First-principles data

formula	symmetry	case	experiment	method	remark	result
RbMn2O3	R-3m	-	-	PBE+U	-	formation energy -1.81 eV/atom
HfZrAu2Al2	P-62m	-	-	PET-OMat-S (machine-learned potential)	-	shear modulus (Hill average) 57.69 GPa; Young's modulus (Hill average) 150.8 GPa; elastic constant C11 188.8 GPa; elastic constant C12 85.44 GPa; elastic constant C13 110.7 GPa; elastic constant C33 180.7 GPa
Fe3Co3Pt2	Pmmm, no. 47	+0.75% uniaxial strain along [100]	-	LDA	-	density of states within about 0.2 eV of the Fermi level 1.238 states/eV per atom; spin polarisation near the Fermi level -24.71 %; largest spin moment on one atom 2.531 μB
TaAlN2	P-3m1, no. 164	-	-	PW91	-	density of states within about 0.2 eV of the Fermi level 0.223 states/eV per atom; mean Fermi velocity 5.151 10⁵ m/s
BiFe2SbO6	Cm, no. 8	-1% biaxial strain in the (100) plane	-	SevenNet-0 (machine-learned potential)	-	energy relative to the unstrained cell 1.054 meV/atom; mean in-plane stress, positive in tension -1.214 GPa
MnCr2S4	C2/m, no. 12	+2.4% uniaxial strain along [010]	unstrained MnCr2S4 (Fd-3m): ordered moment 4.7 μB (for Mn, at 4.2 K, by neutron diffraction)	revTPSS	-	largest spin moment on one atom 3.889 μB
KI	P63/mmc, no. 194	at 3 GPa	KI (rocksalt, Fm-3m) at ambient pressure: band gap 6.2 eV	PBE	-	calculated smallest direct gap 4.141 eV
Ge4ScBi3Te10	Pm	-	-	r2SCAN	-	calculated smallest direct gap 0.526 eV
SnSi4C5	P3m1	-	-	PBEsol	without LO-TO splitting	highest zone-center phonon 920 cm-1
stishovite (SiO2)	P42/mnm	-	optical gap 8.75 eV (single crystal, 290 K, optical absorption threshold)	PBE0@PBE	-	calculated smallest direct gap 7.913 eV
CaAuNiP2	I-4m2, no. 119	-	-	PBEsol	-	volume 16.1 Å³/atom
ScAu2	I4/mmm, no. 139	-	a = 3.508, c = 8.725 Å (MoSi2 type)	PBEsol	-	lattice constant a 3.509 Å; lattice constant c 8.692 Å; density 13.62 g/cm³; mean distance to the nearest neighbour 2.850 Å